{"compound": "K2PdNiH6", "space_group": "P-3m1", "system": "Al substituting for Ni, 1 in 6", "method": "r2SCAN", "substitution energy [eV]": 0.52}
{"compound": "strontium lead zirconium oxide SrPbZr3O8", "space_group": "Cm", "method": "MACE-MPA-0 (machine-learned potential)", "volume per atom [Å³ per atom]": 16.2}
{"compound": "La-Ag-Al compound La4AgAl", "space_group": "P4/mmm", "method": "PBEsol", "density of states within about 0.2 eV of the Fermi energy [states/eV per atom]": 1.050, "Hill-averaged shear modulus GH [GPa]": 17.31, "Young's modulus (Voigt–Reuss–Hill average) [GPa]": 44.82, "C11 [GPa]": 58.41, "C12 [GPa]": 40.54, "C13 [GPa]": 26.52}
{"compound": "Hg8Zn4Se6Te3S3", "space_group": "Cm", "method": "PET-MAD-S 1.6 (machine-learned potential)", "bulk modulus B0 [GPa]": 45}
{"compound": "titanium molybdenum carbide Ti4MoC4", "space_group": "I4/m", "system": "(100) surface plane, film 10.1 angstroms in thickness", "method": "HSE06", "computed energy gap [eV]": 0.00}
{"compound": "Hf-In compound Hf5In2", "space_group": "P-1", "system": "Ga_In, substitution level 1/8", "method": "PBEsol", "density of states within about 0.4 eV of the Fermi energy [states/eV per atom]": 0.929}
{"compound": "CsCl-type ScIr", "method": "rVV10", "remark": "doubtful: it includes the strain energy of another functional's geometry", "ΔHf [eV/atom]": -1.05, "lab value": "formation enthalpy -180 kJ/mol (give or take 0.031, by direct synthesis calorimetry)"}
{"compound": "tungsten molybdenum germanide WMoGe4", "space_group": "Cmmm", "system": "(010) surface plane, film 8.2 angstroms in thickness", "method": "LDA", "density of states within about 0.2 eV of the Fermi energy [states/eV per atom]": 0.778}